MoSi2-type Au2Al, +2% (110) biaxial strain | HSE06 | volume: 16.6 Å³/atom
CdAc2O4 in I4/mmm, #139 | HSE06 | formation enthalpy: -2.53 eV per atom
ScGa2Al2N5 in R3m, #160, (0001) biaxial strain, ε∥ = +1%, ε⊥ = 0 | HSE06 (remark: without LO-TO splitting) | top zone-centre optical mode: 803 1/cm
W4Se5Te3 in P3m1, #156 | rVV10 | softest optical mode frequency at q = 0 (negative if unstable): 13.81 1/cm
CuBS2 in I-42d, +1% uniaxial strain along [110] | HISS | calculated lowest direct band-gap energy E_dir: 3.188 eV; vs lab value: CuBS2 (I-42d): optical gap 3.61 eV (at an unstated temperature, by diffuse reflectance, on a powder)
Ga5AlP4As2 in Pmm2, #25 | GGA-PBEsol | softest optical mode frequency at q = 0 (negative if unstable): 61.86 1/cm | orientation-averaged phonon thermal conductivity at room temperature: 27.83 W m⁻¹ K⁻¹ | isotopically pure lattice thermal conductivity κ_pure at room temperature, averaged over x, y and z: 28.26 W m⁻¹ K⁻¹
KAg2Sb in Fm-3m, #225 | HSE03 | calculated band-gap energy: 0.00 eV
Ni3In2Bi in P-6m2 | GGA-PBEsol (remark: without LO-TO splitting) | top zone-centre optical mode: 230 1/cm
SnPbTi2O6 in I4mm, #107 | HSE06 | volume: 13.5 Å³/atom
LiMgSb in P63mc, #186 | PET-OMat-S+D3(BJ) (machine-learned potential) | volume: 22.8 Å³/atom
SrIn2Se4 in I422, #97 | BEEF-vdW | K0: 25 GPa
Nb6RhAu in Pm-3 | SevenNet-l3i5 (machine-learned potential) | formation enthalpy: -0.17 eV per atom
CaLiZrIn in F-43m, #216 | GGA-PBEsol | volume: 23.2 Å³/atom
Pt4Se3S5 in P3m1, #156 | rVV10 | K0: 53 GPa
hexagonal YSi2, -0.8% uniaxial deformation along [0001] | TPSS | D(E) averaged from about 0.2 eV below to about 0.2 eV above EF: 0.569 states/eV per atom | average vF: 7.179 10⁵ m/s
Co2SiGe2 in P-3m1, #164 | GGA-PBEsol | softest optical mode frequency at q = 0 (negative if unstable): 147.9 1/cm
perovskite Ti3AlC, -1.2% (001) biaxial strain | r²SCAN | D(E) averaged from about 0.2 eV below to about 0.2 eV above EF: 0.559 states/eV per atom | E_strain: 5.112 meV per atom | mean in-plane normal stress in the tension-positive convention: -4.832 GPa
Mg5ScPd3Zn3 in Imm2, #44 | GGA-PBEsol | formation enthalpy: -0.43 eV per atom
K2NbRuO6 in Fm-3m, #225 | TM | formation enthalpy: -1.95 eV per atom
AlGe2Sb in I-42d, #122 | GGA-PBEsol | softest optical mode frequency at q = 0 (negative if unstable): 56.95 1/cm
InPbSb in P63mc, #186 | PET-MAD-S 1.6 (machine-learned potential) (remark: without LO-TO splitting) | top zone-centre optical mode: 122 1/cm
AgYTe2 in R3m, #160 | vdW-DF2 | softest optical mode frequency at q = 0 (negative if unstable): 21.22 1/cm
Ga2AlSb3 in Cmc21, #36 | HSE06 | calculated band-gap energy: 1.01 eV
Sr2CdO3 in Imm2, #44, +0.8% (001) biaxial strain | HSE06 | calculated lowest direct band-gap energy E_dir: 3.173 eV | E_strain: 1.233 meV per atom | mean in-plane normal stress in the tension-positive convention: 1.516 GPa
Fr2NbSeCl5 in I4mm | GGA-PBEsol | softest optical mode frequency at q = 0 (negative if unstable): 33.48 1/cm | average high-frequency dielectric constant: 3.621 | long-wavelength refractive index n∞ averaged over polarisation directions: 1.903 | optical birefringence (extraordinary minus ordinary): 0.091
thortveitite-type Sc2Si2O7, (100) biaxial strain, ε∥ = +3%, ε⊥ = 0 | GGA-PBEsol | E_strain: 22.22 meV per atom | mean in-plane normal stress in the tension-positive convention: 9.845 GPa
Mg2Al2S2Se3 in P-3m1, #164, -4.5% uniaxial deformation along [1-100] | rVV10 (remark: without LO-TO splitting) | top zone-centre optical mode: 551 1/cm
MgWRh2 in P4/mmm, #123, (100) biaxial strain, ε∥ = +4.5%, ε⊥ = 0 | r²SCAN | mean nearest-neighbour (NN) spacing: 2.749 Å | minimum first-shell coordination distance d_min of W: 2.708 Å | d_max from W to its first coordination shell: 3.003 Å
ZrTi2CuCd2 in I4/mmm, #139, cell parameters taken from ZrTi2CuIn2 | HISS | calculated band-gap energy: 0.00 eV
In2Ge2O7 in P21/c, #14 | MACE-MPA-0+D3(BJ) (machine-learned potential) | ω_max(Γ) of the simulation cell: 962.8 1/cm
LiCdSBr in P3m1 | LDA | formation enthalpy: -1.24 eV per atom
Ba2GaAl7 in P-4m2, #115 | LDA (remark: doubtful) | D(E) averaged from about 0.2 eV below to about 0.2 eV above EF: 0.230 states/eV per atom